Crystal & Symmetry & observed & Method & Remark & Average volume per atom [Å³ per atom] \\
\hline
YAlCO & #186 & - & HSE06 & - & 13.3 \\
LaNi2SnP & #129 & - & r2SCAN & - & 18.1 \\
CdHg3Te4 & R3m & - & Stillinger-Weber (force field) & - & 33.8 \\
YAu & #63 & YAu (Pm-3m): volume = 22.54 Å³/atom (diffraction) & r2SCAN & - & 23.8 \\
NiPt7Sn8 & #164 & - & r2SCAN & - & 19.9 \\
Zr3In2Al & P4/mmm & - & TM & - & 20.7 \\
Mg5BeNiO8 & #71 & - & HSE06 & - & 9.1 \\
K2Na2PdPtAs4 & #12 & - & HSE06 & - & 25.0 \\
Cs2TaBr2Cl2I2 & Fmmm & - & r2SCAN & - & 37.6 \\
Ir6Rh6Ti3Al & #42 & - & r2SCAN & - & 14.1 \\
Li5Cu & #38 & - & HISS & doubtful: it relaxed to a cell whose proportions differ from the given one's by over 8% & 17.7 \\
Hf4TiW & #38 & - & PET-MAD-S 1.6 (machine-learned potential) & - & 20.4 \\
Hf4GaSi & #97 & - & r2SCAN+SOC & - & 19.0 \\
AgBiF4 & I41md & - & PET-MAD-S 1.6 (machine-learned potential) & - & 18.3 \\
AgGaSO & #24 & - & r2SCAN & - & 17.1 \\
ordered Ba0.8Ca0.2Te & #166 & - & r2SCAN & - & 41.6 \\